{"formula": "ScGe2SbTe5", "sg": "P3m1", "xc": "rev-vdW-DF2", "mean atomic volume [Å3/atom]": 29}
{"formula": "MoP", "sg": "P-6m2", "case": "at 4.5 GPa", "xc": "GGA-PBE", "mean atomic volume [Å3/atom]": 14, "expt.": "MoP (P-6m2) at ambient pressure: volume = 14.35 Å³/atom (diffraction)"}
{"formula": "In2GaAs2Sb", "sg": "Imm2", "case": "+1.5% biaxial strain in the (001) plane", "xc": "GGA-PBE", "mean atomic volume [Å3/atom]": 30}
{"formula": "FeW", "sg": "Cmmm", "case": "-2% uniaxial strain along [001]", "xc": "EAM (force field)", "mean atomic volume [Å3/atom]": 14}
{"formula": "In3AlN4", "sg": "R3m", "xc": "SevenNet-0 (machine-learned potential)", "mean atomic volume [Å3/atom]": 15}
{"formula": "alpha-quartz SiO2", "sg": "P3_221", "case": "at 1.5 GPa", "xc": "non-SCC DFTB (tight binding)", "mean atomic volume [Å3/atom]": 12, "expt.": "SiO2 (P3221) at ambient pressure: volume = 13.03 Å³/atom (diffraction)"}
{"formula": "La3LuO6", "sg": "Cm", "xc": "DFT-LDA", "mean atomic volume [Å3/atom]": 15}
{"formula": "Ni2Si", "sg": "P-62m", "case": "at 5 GPa", "xc": "GGA-PBEsol", "mean atomic volume [Å3/atom]": 10, "expt.": "Ni2Si (P63/mmc) at ambient pressure: volume = 10.51 Å³/atom (diffraction)"}